MoSn<sub>4</sub>S<sub>10</sub> [P-3m1] / rVV10 / volume: 22.5 Å³ per atom
1T-HfSe<sub>2</sub>, under biaxial strain of -3% in the (0001) plane / HSE06 (remark: doubtful: the step to a band edge, which was taken from another method's bands, may not hold here) / calculated band gap: 0.39 eV; vs experimental value: unstrained HfSe2 (P-3m1): band gap = 1.13 eV
bcc Nb / PW91 / density of states within about 0.2 eV of the Fermi level: 1.478 states/eV per atom / mean Fermi velocity: 5.717 10⁵ m/s
ScSr<sub>2</sub>VO<sub>6</sub> [P4/mmm], under an applied pressure of 4 GPa / PBEsol / density of states within about 0.2 eV of the Fermi level: 0.114 states/eV per atom
ordered Sn<sub>0.5</sub>Ge<sub>0.5</sub> [Fmmm], under biaxial strain of +1.5% in the (001) plane / PBE / longest distance from Sn to its first shell of neighbours: 3.317 Å / strain normal to the (001) plane: -1.226 %
In<sub>4</sub>Te<sub>3</sub> [R-3m] / LDA (remark: doubtful: it includes the strain energy of another functional's geometry) / formation energy: -0.24 eV per atom; vs experimental value: In4Te3 (Pnnm): formation enthalpy = -235.5 kJ/mol (powder, 298.15 K, bomb calorimetry of the reaction with Te to InTe)
ordered Ga<sub>0.75</sub>Al<sub>0.25</sub>P [P3m1], -2% strain applied along the [0001] axis / HSE06@PBE / calculated band gap: 2.14 eV
HfZrTiN<sub>3</sub> [P3m1] / MACE-MPA-0 (machine-learned potential) / volume: 11.2 Å³ per atom
ordered Sn<sub>0.3125</sub>Ge<sub>0.4375</sub>Si<sub>0.25</sub> [P3m1] / MACE-MPA-0 (machine-learned potential) / volume: 26.0 Å³ per atom
LiBe<sub>2</sub>BO<sub>3</sub>F<sub>2</sub> [R32] / r²SCAN+D3(BJ) / calculated band gap: 7.36 eV
VMoB4 [Pmmm] / PBEsol / density of states within about 0.2 eV of the Fermi level: 0.434 states/eV per atom
B20 RuSi, under biaxial strain of -1.5% in the (001) plane / PBEsol (remark: without LO-TO splitting) / highest zone-center phonon: 455 cm⁻¹
TiNiSi<sub>4</sub> [R-3m], +0.5% strain applied along the [11-20] axis / PBEsol / volume: 14.5 Å³ per atom
TaNbCN [R3m], strained +2.25% in shear between [1-100] and [0001] / WC / density of states within about 0.2 eV of the Fermi level: 0.293 states/eV per atom / mean Fermi velocity: 7.615 10⁵ m/s
Zn<sub>3</sub>InAlO<sub>6</sub> [R3m] / MACE-MPA-0 (machine-learned potential) / volume: 12.0 Å³ per atom
CdZnSe2 [P3m1], at 6 GPa / PBE+D3(BJ) / volume: 23.2 Å³ per atom